Simulation summary

TiS2 (space group P-3m1), +2.4% biaxial strain in the (0001) plane, other dimensions held by LDA (VWN) (remark: doubtful) → electronic DOS in a window of about ±0.2 eV centered on the Fermi energy 0.176 states/eV per atom
B20 AlPt (space group P2_13, #198), external pressure of 8 GPa by DFT (r2SCAN) → Tm 2059 K [lab value: AlPt (P213) at ambient pressure: melting point 1554 °C]
Pt3SSe5 (space group P3m1, #156), (0001) in-plane biaxial strain of -2% by rVV10 → calculated energy gap 0.0 eV
BST 50/50 (space group P4/mmm, #123), using the BaSrZr2O6 cell parameters by DFT (PBEsol) → calculated Eg^dir 1.649 eV [lab value: BaSrTi2O6 (alloy, Pm-3m): smallest direct gap 3.96 eV (film, optical transmittance)]